First-principles data

According to r²SCAN, hexagonal Co₄FeMn in P6/mmm (+2.4% uniaxial strain along [0001]) (remark: doubtful) has a volume of 12 Å³ per atom.

At the MACE-MPA-0 (machine-learned potential) level, trigonal Ba₂H₂Se in P3̄m1 shows a volume of 28 Å³ per atom.

At the HSE06 level, Rb2CdZn2O4 in C2/m shows a volume of 16 Å³ per atom.

When SiP (Cmc21) is measured, the volume is 20.64 Å³/atom (293 K, diffraction). According to MACE-MPA-0+D3(BJ) (machine-learned potential), SiP in P-3m1 has a volume of 20 Å³ per atom.

At the MACE-MPA-0 (machine-learned potential) level, orthorhombic AlBiGa₂P₂ in Imm2 shows a volume of 24 Å³ per atom.

According to r²SCAN, monoclinic Ge₄PbS₂SnTe₄ in Cm (+3% biaxial strain in the (001) plane) has a volume of 29 Å³ per atom.

At the rigid-ion Morse (force field) level, orthorhombic O₈Si₃Ti in Cmmm shows a volume of 9 Å³ per atom.

According to r²SCAN+rVV10, MgCd2Zn2O5 in R3m has a volume of 13 Å³ per atom.

At the HSE06+D3 level, tetragonal tungsten trisulphide in P4/ncc shows a volume of 24 Å³ per atom.

At the MACE-MPA-0 (machine-learned potential) level, YAlAs2 in P3m1 shows a volume of 29 Å³ per atom.

At the HISS+SOC level, hexagonal AlF₄Ga₃O₄ in P6̄m2 shows a volume of 11 Å³ per atom.

At the PBEsol level, BeZn2STe2 in P63mc (-3% biaxial strain in the (11-20) plane) shows a volume of 22 Å³ per atom.

At the r²SCAN level, hexagonal AlCaCu₂ in P6₃/mmc shows a volume of 19 Å³ per atom.

As measured, unstrained MgWO4 (P2/c) has a volume of 11.00 Å³/atom (diffraction). According to PBEsol, wolframite-type magnesium tungsten oxide in P2/c (+0.8% biaxial strain in the (001) plane) has a volume of 11 Å³ per atom.

According to HSE06, orthorhombic RhTaZr₂ in Cmmm has a volume of 19 Å³ per atom.

According to r²SCAN, rhombohedral AsB₅P₃Sb in R3m has a volume of 13 Å³ per atom.

According to SevenNet-0 (machine-learned potential), Ta2CoRu5 in I4/mmm has a volume of 15 Å³ per atom.

According to LDA, Ca2CdSO6 in R-3 has a volume of 11 Å³ per atom.

At the LDA level, tetragonal AgAl₂LiSe₄ in I4̄ shows a volume of 23 Å³ per atom.

At the HSE06 level, monoclinic Cu₂S₃SiTeZn in Cm shows a volume of 20 Å³ per atom.

According to GFN1-xTB (tight binding), tetragonal ordered AlAs₀.₈Sb₀.₂ in I4̄m2 (+1% uniaxial strain along [001]) has a volume of 22 Å³ per atom.

According to optPBE-vdW, AlRhPdZn in Imm2 has a volume of 14 Å³ per atom.

According to HSE06, RhAgCu4 in F-43m has a volume of 13 Å³ per atom.

According to PET-MAD-S 1.6 (machine-learned potential), cubic ordered Mg₀.₇₅Hg₀.₂₅S in P4̄3m (at 2 GPa) has a volume of 23 Å³ per atom.